First-principles data

compound & space group & method & computed band-gap energy [eV] & measured \\
\hline
Li2O & Fm-3m & GW (G0W0 from PBE) & 7.3 & band gap = 8.0 eV \\